Calculated properties

PBEsol ΔSCF, scaled to measurement gives BaSrLaAlS₅ (space group Ima2) an estimated energy of Ce³⁺'s lowest 4f-5d absorption of 2.80 eV. r2SCAN+U ΔSCF, scaled to measurement gives Ca₂PN₃ (space group Cmce) an estimated energy of Ce³⁺'s lowest 4f-5d absorption of 2.39 eV.